Calculated properties

compound, space group, system, theory, remark, result, lab value
β′-MoO₃, P2₁/c, -, HSE06, doubtful, calculated maximum gap around the Fermi energy 2.709 eV; calculated E_LUMO − E_HOMO 2.709 eV, MoO3 (Pnma): band gap = 2.9 eV (direct)
SnSiGe₂, P1, -, HSE06, -, calculated maximum gap around the Fermi energy 0.687 eV; calculated E_LUMO − E_HOMO 0.687 eV, -
Sr2ZrGeO6, Fm-3m, "Al substituting for Ge, 1 in 4", r2SCAN, -, calculated maximum gap around the Fermi energy 4.825 eV; calculated E_LUMO − E_HOMO 0.000 eV, -
BiSb₅Te₉, P3m1, "neutral Te monovacancy (site 1 of 9), 45-atom cell", PBE0, -, calculated maximum gap around the Fermi energy 0.787 eV; calculated E_LUMO − E_HOMO 0.787 eV, -
Ga₂AlN₃, P4̄m2, "neutral N monovacancy (site 2 of 3), 48-atom cell", HSE06, "doubtful: the run may have ended in a false, metastable or unconverged electronic or spin state", calculated maximum gap around the Fermi energy 2.561 eV; net spin magnetisation per cell 0.000 μB; maximum spin magnetic moment on a single atom 0.000 μB, "Ga2AlN3 (alloy, P63mc): band gap = 4.09 eV (film, photoluminescence peak)"
tetradymite (Bi2Te2S), R-3m, "Si substituting for S, 25% Si", r²SCAN+D3(BJ), -, calculated maximum gap around the Fermi energy 0.276 eV; calculated E_LUMO − E_HOMO 0.000 eV, "undoped Bi2Te2S (R-3m): band gap = 0.22 eV (polycrystal, from the Seebeck coefficient against temperature)"
Ag₆TaNbTe₈, P4̄m2, "substitutional Pb on the Ag site (site 1 of 3), 1 in 12", HSE06, "doubtful: the k-mesh, or the interpolation on it, may be too coarse", calculated maximum gap around the Fermi energy 0.938 eV, -
AlPS₃Se, P1, "substitutional Co on the Al site, 1 in 6", HSE06, doubtful, calculated maximum gap around the Fermi energy 1.040 eV, -
GaAlAsSb, P3m1, "Se substituting for Sb (next to 4 Ga), 1 in 9", r2SCAN, doubtful, calculated maximum gap around the Fermi energy 0.331 eV, -
Rb₄KF₅, Immm, "neutral K antisite on the Rb site (site 2 of 2), 30-atom cell", PBEsol, -, calculated maximum gap around the Fermi energy 5.675 eV; calculated E_LUMO − E_HOMO 5.675 eV, -
Ga₈TeSe₅S₂, Pm, "neutral S monovacancy (site 2 of 2), 32-atom cell", r²SCAN+D3(BJ)-ATM, -, calculated maximum gap around the Fermi energy 0.485 eV; calculated E_LUMO − E_HOMO 0.485 eV, -
Rb₂ScAgF₆, I4/mmm, "substitutional Cl on the F site, 1 in 18", HSE12s, -, calculated maximum gap around the Fermi energy 5.013 eV; calculated E_LUMO − E_HOMO 5.013 eV, -
Ga₇Te₁₀, R32, "neutral Te monovacancy (site 1 of 5), 34-atom cell", AM05, -, calculated maximum gap around the Fermi energy 0.343 eV; calculated E_LUMO − E_HOMO 0.343 eV, -
Cs₆OTe₂, P3̄, "substitutional Sb on the Te site, 1 in 6", PBEsol, -, calculated maximum gap around the Fermi energy 1.208 eV; calculated E_LUMO − E_HOMO 0.102 eV, -
In₂Ga₂AlN₅, I4̄m2, -, r2SCAN, -, calculated maximum gap around the Fermi energy 1.228 eV; calculated E_LUMO − E_HOMO 1.228 eV, -
CdIn₄Sb₄S, Cm, -, HSE06, -, calculated maximum gap around the Fermi energy 0.217 eV; calculated E_LUMO − E_HOMO 0.217 eV, -
Cd₈SeTe₇, R3m, -, HSE06, -, calculated maximum gap around the Fermi energy 1.298 eV; calculated E_LUMO − E_HOMO 1.298 eV, -
Cu₂Ti₃O₈, C2/m, "substitutional Sb on the Ti site (site 1 of 2), 1 in 6", B3LYP, not the ground state, calculated maximum gap around the Fermi energy 2.075 eV; calculated E_LUMO − E_HOMO 0.000 eV; net spin magnetisation per cell 3 μB; maximum spin magnetic moment on a single atom 0.654 μB, -
InGaAlSb₃, Cm, "substitutional Si on the Sb site (next to 1 Al, 1 Ga and 2 In), 1 in 18", HSE06, -, calculated maximum gap around the Fermi energy 0.957 eV; calculated E_LUMO − E_HOMO 0.000 eV, -
PbCdSe₂, P6₃mc, -, HSE06@PBE, -, calculated maximum gap around the Fermi energy 1.646 eV; calculated E_LUMO − E_HOMO 1.646 eV, -
InGaZnO₄, R3m, "substitutional Be on the Ga site, 1 in 4", HSE06, doubtful, calculated maximum gap around the Fermi energy 1.661 eV, undoped InGaZnO4 (R-3m): band gap = 3.5 eV (single crystal)
Zn6S5Se, C2, -, DD-r²SCANH, -, calculated maximum gap around the Fermi energy 3.566 eV; calculated E_LUMO − E_HOMO 3.566 eV, -
SrCaHf₂O₆, Imm2, "substitutional Zr on the Hf site, 1 in 6", HSE06, -, calculated maximum gap around the Fermi energy 5.623 eV; calculated E_LUMO − E_HOMO 5.623 eV, -
Ba₅Bi₃O, Fmmm, "neutral Bi monovacancy (site 2 of 3), 36-atom cell", r2SCAN, -, calculated maximum gap around the Fermi energy 0.455 eV, -
In₃AlP₃As, Pmm2, "substitutional Ge on the As site, 1 in 4", HSE06, -, calculated maximum gap around the Fermi energy 1.121 eV; calculated E_LUMO − E_HOMO 0.000 eV, -
TiVMo₂O₁₀, P4, "substitutional W on the Mo site, 1 in 4", PBE0, doubtful, calculated maximum gap around the Fermi energy 3.491 eV, -
Sr₃SiO, Pnma, "substitutional As on the Si site, 1 in 8", r2SCAN, -, calculated maximum gap around the Fermi energy 0.534 eV; calculated E_LUMO − E_HOMO 0.000 eV, "Sr3SiO (Pnma): optical gap = 0.84 eV (from a Tauc plot for a direct gap, at room temperature, by diffuse reflectance, on a pressed powder)"
chalcopyrite AgGaS2, I-42d, "Te substituting for Ag, 10% Te", PBEsol, -, calculated maximum gap around the Fermi energy 0.205 eV; calculated E_LUMO − E_HOMO 0.205 eV, "undoped AgGaS2 (I-42d): band gap = 2.7 eV (300 K, thermal gap)"
Cd3Sn3WO12, R3, "neutral Sn vacancy, 38-atom cell", HSE06, doubtful, calculated maximum gap around the Fermi energy 1.592 eV, -
Sc₃InN₄, I4/mmm, "substitutional Sn on the In site, 1 in 4", PBEsol, -, calculated maximum gap around the Fermi energy 0.598 eV; calculated E_LUMO − E_HOMO 0.000 eV, -
CdAs₂, I4₁22, -, HSE06, -, calculated maximum gap around the Fermi energy 0.942 eV; calculated E_LUMO − E_HOMO 0.942 eV, band gap = 1.0 eV (298 K)
Ba₃SiO₅, I4/mcm, "substitutional Ru on the Si site, 1 in 4", PBE0, -, calculated maximum gap around the Fermi energy 2.739 eV; calculated E_LUMO − E_HOMO 2.739 eV; net spin magnetisation per cell 2 μB, -